double perovskite Ca2LaNbO6, uniaxial [001] strain of -0.5%; DFT (PBEsol); volume: 13.7 A^3/atom
LiCoC4O4 (P-43m), under 2 GPa pressure; DFT (PBEsol); volume: 16.4 A^3/atom
Fe3Zn (I4/mmm); DFT (PBEsol); volume: 11.6 A^3/atom
ordered Hf0.5Zr0.5O2 (Cmmm); r2SCAN meta-GGA; volume: 12.6 A^3/atom
Pt5Zn (P4/mmm); OFR2; volume: 14.8 A^3/atom
Cs2PdF3Br (Amm2); vdW-DF2 (remark: doubtful: it relaxed to a cell whose proportions differ from the given one's by over 8%); volume: 27.3 A^3/atom
CaCu (P63/mmc); optPBE-vdW; volume: 26.8 A^3/atom
P2Se3 (P-3m1); r2SCAN+D3(BJ); volume: 21.0 A^3/atom
WCrIr6 (P4/mmm); r2SCAN meta-GGA; volume: 14.3 A^3/atom
ordered Cd0.8Zn0.2S (I-4m2), (001)-plane biaxial strain: -2.4%; BEEF-vdW; volume: 24.8 A^3/atom
Mo4AlGeC2 (P-6m2), (10-10)-plane biaxial strain: +1.2%; r2SCAN meta-GGA; volume: 13.5 A^3/atom
Ni2SnSb (P-6m2), (11-20)-plane biaxial strain: +2.25%; DFT (PBEsol); volume: 17.1 A^3/atom
Fe3Co (Immm), (010)-plane biaxial strain: +4.5%; r2SCAN meta-GGA; volume: 12.2 A^3/atom
BaC2 (C2/c); PET-OMAD-S (machine-learned potential); volume: 22.7 A^3/atom
Se (Cmme); HSE06+D3(BJ); volume: 27.5 A^3/atom [expt.: Se (P21/c): volume 29.25 Å³/atom (150 K, diffraction)]
Zn2SiO4-V, (100)-plane biaxial strain: -3.6%; DFT (PBEsol); volume: 9.6 A^3/atom [expt.: unstrained Zn2SiO4 (Imma): volume 9.90 Å³/atom (diffraction)]
Fe4Pt6CoNi (P4/mmm), under 4 GPa pressure; EAM (force field); volume: 12.6 A^3/atom
RbTlAg2Te2 (P-3m1); HSE06 hybrid DFT; volume: 32.9 A^3/atom
BaFePdP2 (F222); r2SCAN meta-GGA; volume: 20.3 A^3/atom
Rb2MnBr4 (I4/mmm); DFT (PBEsol) (remark: not the ground state); volume: 33.3 A^3/atom
zeta-Fe2N-type CV2, uniaxial [100] strain of -2%; PET-OMAD-S (machine-learned potential); volume: 10.5 A^3/atom [expt.: unstrained CV2 (Pbcn): volume 10.99 Å³/atom (diffraction)]
Cs3K3H4F2 (C2); DFT (PBEsol); volume: 25.0 A^3/atom
La4AlSbSe2 (P2/m); HSE06 hybrid DFT; volume: 31.1 A^3/atom
Mn2Co3Si (Cmmm), (001)-plane biaxial strain: -1.5%; SevenNet-0 (machine-learned potential); volume: 11.4 A^3/atom